{"formula": "magnesium lanthanum zinc arsenide Mg2LaZnAs3", "sg": "P63/mmc", "case": "lattice parameters set to Mg2LaZnP3 values", "xc": "HSEsol", "calculated band gap [eV]": 0.78}
{"formula": "intermetallic FeCo3Au3", "sg": "Cm", "case": "under uniaxial strain of -1.5% in the [100] direction", "xc": "HSE06", "calculated band gap [eV]": 0.00}
{"formula": "Li2HgGeS2Se2", "sg": "Fmm2", "case": "-2% biaxial strain in the (001) plane", "xc": "DSH", "calculated band gap [eV]": 2.73}
{"formula": "Pb5S2SeTe2", "sg": "I4mm", "case": "at 6 GPa", "xc": "HSE06", "calculated band gap [eV]": 0.17}
{"formula": "ScNi2Si3", "sg": "I4/mmm", "xc": "N12", "calculated band gap [eV]": 0.00}
{"formula": "NiAs-type AlAs", "sg": "P63/mmc", "case": "+1% biaxial strain in the (0001) plane", "xc": "HSE06", "calculated band gap [eV]": 0.00, "expt.": "unstrained AlAs (phase not stated): band gap 2.24 eV (4 K)"}
{"formula": "C4H10N4O2", "sg": "P-1", "case": "pressurized to 1 GPa", "xc": "r2SCAN0", "remark": "doubtful: the cells may differ in a second way, such as a distortion that only some of them made, so their differences needn't come from the stated change", "calculated band gap [eV]": 7.24}
{"formula": "Sc2Ti2Ni7Pd5", "sg": "I-42m", "case": "+3% biaxial strain in the (001) plane", "xc": "OFR2", "calculated band gap [eV]": 0.00}
{"formula": "zirconium hafnium oxide Zr3HfO8", "sg": "Pmm2", "xc": "PBEsol", "calculated band gap [eV]": 4.09}
{"formula": "zirconium vanadium selenide ZrV2Se4", "sg": "Cm", "xc": "HSE06", "calculated band gap [eV]": 0.72}
{"formula": "BP (boron phosphide)", "sg": "P63/mmc", "case": "+1.5% equibiaxial strain in (0001), other strain components zero", "xc": "B1WC", "calculated band gap [eV]": 1.37, "expt.": "unstrained BP (zinc blende, F-43m): band gap 2.0 eV"}
{"formula": "lanthanum gold antimonide La3Au3Sb4", "sg": "I-43d", "xc": "evGW@r2SCAN", "calculated band gap [eV]": 1.07, "expt.": "band gap 0.15 eV (polycrystal, optical reflectivity)"}
{"formula": "NbMoCo6", "sg": "P4/mmm", "xc": "r²SCAN", "calculated band gap [eV]": 0.00}
{"formula": "intermetallic TiRh2Al5", "sg": "Cm", "case": "under uniaxial strain of +1.6% in the [001] direction", "xc": "HSE06", "calculated band gap [eV]": 0.00}
{"formula": "vanadium chromium antimonide V3Cr3Sb2", "sg": "R32", "xc": "HSE06", "calculated band gap [eV]": 0.00}
{"formula": "scandium copper sulfide Sc2Cu2S5", "sg": "P42/m", "xc": "PBEsol+DMFT", "calculated band gap [eV]": 0.00}
{"formula": "magnesium lead tin selenide MgPbSnSe3", "sg": "P3m1", "xc": "HSE06", "calculated band gap [eV]": 0.54}
{"formula": "KNbO3", "sg": "Pm-3m", "case": "+3% uniaxial strain along [001]", "xc": "vdW-DF-C09", "calculated band gap [eV]": 1.33}
{"formula": "mercury tin zinc oxide HgSn2Zn3O6", "sg": "P4mm", "xc": "TASK", "calculated band gap [eV]": 0.00}
{"formula": "Rb2CuAuCl2Br4", "sg": "I4/mmm", "xc": "GW (G₀W₀@HSE06)", "calculated band gap [eV]": 1.40}
{"formula": "potassium aluminum fluoride K2AlF6", "sg": "P-3m1", "case": "pressurized to 10 GPa", "xc": "WC", "calculated band gap [eV]": 0.00}
{"formula": "Bi2GeO5", "sg": "Cmc21", "case": "(100) biaxial strain, ε = -2%", "xc": "HSE06", "calculated band gap [eV]": 3.91, "expt.": "Bi2GeO5 (orthorhombic, Cmc21): optical gap 3.35 eV (powder, nanostructure, from absorption edge near 370 nm, nanosheet microflowers, UV-vis diffuse reflectance)"}
{"formula": "In3Ga2P2As3", "sg": "R3m", "xc": "HSE06", "calculated band gap [eV]": 0.66}
{"formula": "α-PbO2-type stannic oxide", "sg": "Pbcn", "case": "(100) biaxial strain, ε = -4.5%", "xc": "r²SCAN", "calculated band gap [eV]": 2.26, "expt.": "SnO2 (Pbcn): band gap 3.74 eV (film, optical transmission)"}
{"formula": "NbTiS2Se2", "sg": "R3m", "case": "pressurized to 3 GPa", "xc": "HSE06", "calculated band gap [eV]": 0.00}
{"formula": "intermetallic Co4ZnGa3", "sg": "R-3m", "xc": "r²SCAN", "calculated band gap [eV]": 0.00}
{"formula": "BeHgGe2P4", "sg": "I-4", "xc": "HSE06", "calculated band gap [eV]": 1.63}
{"formula": "ZrPd2Sb", "sg": "P63/mmc", "case": "on the lattice of ZrNi2Sb", "xc": "HSE06", "calculated band gap [eV]": 0.00}
{"formula": "Ag2IrBr6", "sg": "R-3", "case": "on the lattice of Ag2IrCl6", "xc": "HSE06+D3(BJ)", "calculated band gap [eV]": 0.00}
{"formula": "K2HfClBr5", "sg": "I4mm", "xc": "TASK", "calculated band gap [eV]": 4.47}
{"formula": "calcium aluminum telluride CaAl2Te4", "sg": "I422", "case": "(110) biaxial strain, ε = +2%", "xc": "PBEsol", "calculated band gap [eV]": 1.24}
{"formula": "CdSn2Te3", "sg": "I4/mmm", "xc": "vdW-DF2", "calculated band gap [eV]": 0.00}